Calculated properties

| Crystal | Space group | Case | Functional | Remark | Calculated bandgap [eV] | experiment |
|---|---|---|---|---|---|---|
| Sr2Nb2O7 | Cmc21 | - | B3LYP | - | 4.6 | band gap 3.9 eV (layered perovskite) |
| chalcopyrite CdGeAs2 | I-42d | on the r2SCAN+rVV10 structure | PBE0 | - | 1.1 | band gap 0.53 eV (0 K) |
| antifluorite dilithium sulfide | - | - | SCAN | - | 3.9 | - |
| zinc antimonate | P4_2/mnm, #136 | - | r2SCANh | - | 2.7 | band gap 3.38 eV (tri-rutile, single crystal, optical absorption) |
| lanthanum orthoferrite (LaFeO3) | - | - | r2SCAN+D4 | - | 1.7 | - |
| Ga2Sn2S5 | Pna2_1, #33 | at the r²SCAN equilibrium geometry | hybrid DFT (HSE06) | - | 2.3 | Ga2Sn2S5 (orthorhombic): band gap 2.02 eV |
| Ca10Ge16B6O51 | Pba2, #32 | - | PBE0 | - | 5.7 | - |
| strontium zirconium trioxide | Pnma, #62 | - | hybrid DFT (HSE06) | - | 5.3 | - |
| M'-YTaO4 | P2/c | - | HSE06, corrected for spin-orbit coupling | - | 5.7 | optical gap 5.1 eV (at an unstated temperature, from absorption and luminescence, on a powder) |
| marcasite chromium diantimonide | - | - | BLYP | - | 0.0 | band gap 0.07 eV (marcasite) |
| Dy4GaSbS9 | Aea2, #41 | - | r2SCAN, corrected for spin-orbit coupling | 4f levels left out | 2.5 | band gap 2.58 eV (orthorhombic) |
| NaSb | P2_1/c, #14 | - | DFT (PBEsol) | - | 0.4 | band gap 0.82 eV |
| Cs2ZnGe3S8 | P2_1/c, #14 | - | r2SCAN+D4 | it relaxed far from the starting structure | 2.5 | Cs2ZnGe3S8 (phase not stated): band gap 3.32 eV |
| ceria (ceric oxide) | Fm-3m, #225 | at the r²SCAN equilibrium geometry | B3LYP | - | 3.8 | band gap 3.2 eV (fluorite, single crystal, UV-visible absorption) |
| tetragonal thallium monosulfide | I4/mcm, #140 | cell and ions relaxed in r2SCAN+rVV10 | G0W0@r2SCAN, plus r2SCAN's shift by spin-orbit coupling | - | 1.3 | band gap 0.94 eV (thermal gap from electrical transport) |
| EuMg2Sb2 | P-3m1, #164 | - | RPBE | - | 0.0 | - |